DFT results

r²SCAN+rVV10 gives monoclinic C₃H₆MoN₂O₆ (P2₁/m, #11) a lattice parameter a of 7.301 Å, a unit-cell parameter b of 6.638 Å, a lattice parameter c of 8.388 Å, a theoretical density of 2.336 g/cm3, a ⟨d_NN⟩ of 1.219 Å and an angle between the a and c axes of the conventional cell of 113.6 °. SCAN+rVV10 predicts that orthorhombic RhPt₃Nb₄ (Pmmm, #47) has a D(E) averaged from about 0.2 eV below to about 0.2 eV above E_F of 0.561 states/eV per atom. SOGGA predicts that tetragonal Al₄SnRhSc (P4/mmm, #123) ((100) in-plane biaxial strain of +1%) has a D(E) averaged from about 0.2 eV below to about 0.2 eV above E_F of 0.353 states/eV per atom, an energy difference ΔE with respect to the unstrained lattice of 2.425 meV/atom and an average of the two in-plane principal stresses (tension taken as positive) of 2.209 GPa. SG4 predicts that monoclinic WZrSe₄ (P2/m, #10) has a D(E) averaged from about 0.2 eV below to about 0.2 eV above E_F of 0.547 states/eV per atom. AM05 gives monoclinic Sn₄SSeTe₂ (C2/m, #12) a volume of 29 Å³/atom. PET-OMat-S (machine-learned potential) gives tetragonal Ga₃Co₄Ge (P4/mmm, #123) a G_H of 46.01 GPa, an E_VRH of 126.1 GPa, an elastic modulus C11 of 196.5 GPa, an elastic modulus C12 of 142.3 GPa, an elastic modulus C13 of 147.3 GPa and an elastic modulus C33 of 186.8 GPa. r²SCAN predicts that Pt3Pd2Cu (P-3m1) (at 6 GPa) has a volumetric change of -2.480 %. r²SCAN predicts that monoclinic Hf₃WS₄Se₄ (Cm, #8) (Cm chemical order, 50% hetero-pairs) has a volume of 23 Å³/atom. HSE06 gives δ′-NbN (pressure: 1.5 GPa, input prototype: NiAs) a calculated VBM–CBM gap of 0.0 eV. In the lab, NbN (Fm-3m) at ambient pressure shows a band gap of 0 eV (a metal, no gap). rVV10 predicts that tetragonal NbTaO (P4mm, #99) has a volume of 14 Å³/atom. r²SCAN gives monoclinic BiAg₃Se₄ (C2/m, #12) a D(E) averaged from about 0.2 eV below to about 0.2 eV above E_F of 0.378 states/eV per atom. vdW-DF2 predicts that Ag3Rh3Co6Al4 (Cm) (remark: doubtful: it includes the strain energy of another functional's geometry) has a ΔE_f of -0.1 eV/atom.